| formula | space group | system | theory | result | experimental value |
|---|---|---|---|---|---|
| α-Sr2VO4 | I4/mmm | - | r2SCAN+U | largest atomic moment 0.77 μB; magnetisation 0.00 T; lead of parallel spins over the best other order -11 meV per magnetic atom | - |
| double perovskite La2MgSnO6 | - | - | GGA-PBE | energy of formation -2.78 eV per atom | - |
| BiSnBr2 | No. 11 | - | r2SCAN+rVV10 | net moment 0.00 μB per atom | - |
| Mn2FeRuO6 | R3 | - | r2SCAN+U | energy of formation -1.68 eV per atom | - |
| SrMgN2 | No. 194 | - | r²SCAN | net moment 0.00 μB per atom | - |
| CaO2 | Cmce | no spin | r²SCAN | volume 12.6 Å³ per atom | - |
| Mg3Au | P63/mmc | - | r²SCAN | energy of formation -0.37 eV per atom | - |
| ScIrSn | No. 44 | - | GGA-PBE | net moment 0.00 μB per atom | - |
| Lu(OH)2Cl | No. 11 | - | r2SCAN+D4 | energy of formation -2.30 eV per atom | - |
| ThRh2Zn2 | No. 139 | - | GGA-PBE | volume 18.3 Å³ per atom | - |
| NdZn3As3 | P63/mmc | - | r²SCAN | density 6.09 g/cm³; energy above competing phases -14 meV/atom | - |
| CsMoO3Cl | No. 62 | - | r²SCAN | volume 22.9 Å³ per atom | - |
| UGaAl | No. 191 | - | r²SCAN | density 8.71 g/cm³; energy above competing phases 75 meV/atom; cohesive energy 4.23 eV/atom; states at Fermi level 0.80 per eV per atom | - |
| Mn4AsTe3 | P-6m2 | - | r²SCAN | net moment 0.00 μB per atom | - |
| La2EuMg3 | P-3m1 | - | r²SCAN | largest atomic moment 6.99 μB; magnetisation 0.00 T; size of the spin polarisation at Fermi level 0.0 %; lead of parallel spins over the best other order -4 meV per magnetic atom | - |
| Tl3AsS3 | No. 161 | - | r2SCAN+rVV10 | volume 27.7 Å³ per atom | Tl3AsS3 (R3m): volume 26.41 Å³/atom (diffraction) |
| SiBPO6 | No. 1 | - | GGA-PBE | density 2.79 g/cm³; cohesive energy 6.06 eV/atom | - |
| K2SeS2 | No. 4 | - | r²SCAN | energy of formation -0.94 eV per atom | - |
| RhPd | No. 164 | - | r²SCAN | density 11.87 g/cm³; energy above competing phases 67 meV/atom; cohesive energy 4.70 eV/atom | - |
| NaFe2Se2 | No. 12 | - | r²SCAN | energy of formation -0.57 eV per atom | - |
| PbPdO2 | No. 74 | - | r2SCAN+rVV10 | shear modulus 20 GPa; Young's modulus 56 GPa | - |
| GdYO3 | No. 156 | - | r²SCAN | theoretical least direct gap 4.72 eV | - |
| Cs3FeS3 | No. 160 | - | r²SCAN | density 3.50 g/cm³; energy above competing phases 175 meV/atom; cohesive energy 3.25 eV/atom | - |
| Tl2VO2(AsO4) | No. 26 | - | r²SCAN | density 6.28 g/cm³; energy above competing phases 14 meV/atom; cohesive energy 4.54 eV/atom | - |